With DFT (r2SCAN), we obtain for K₃AgMg₂F₉ (C2/m, No. 12) a volume per atom of 14 A^3/atom.

Calculations on Na₄Rh₃IrS₈ (R-3m, No. 166) with DFT (r2SCAN) yield a volume per atom of 18 A^3/atom.

Calculations on Sc₅TiIr₆ (Immm, No. 71) with DFT (r2SCAN) yield a volume per atom of 16 A^3/atom.

With r2SCAN+rVV10, we obtain for HgGaSCl (P3m1, No. 156) a volume per atom of 26 A^3/atom.

Calculations on Ba₃Sr₅Ti₈O₂₄ (P4/mmm, No. 123) with DFT (r2SCAN) yield a volume per atom of 12 A^3/atom.

Calculations on La₂Rh₅Ge₄ (Fmmm, No. 69) with DFT (r2SCAN) yield a volume per atom of 19 A^3/atom.

With r2SCAN+rVV10, we obtain for rock-salt GdAs a volume per atom of 25 A^3/atom. Experimentally, GdAs (Fm-3m) has a volume of 25.08 Å³/atom (diffraction).

Calculations on Ti₆ZnSn (Pm-3, No. 200) with DFT (r2SCAN) yield a volume per atom of 17 A^3/atom.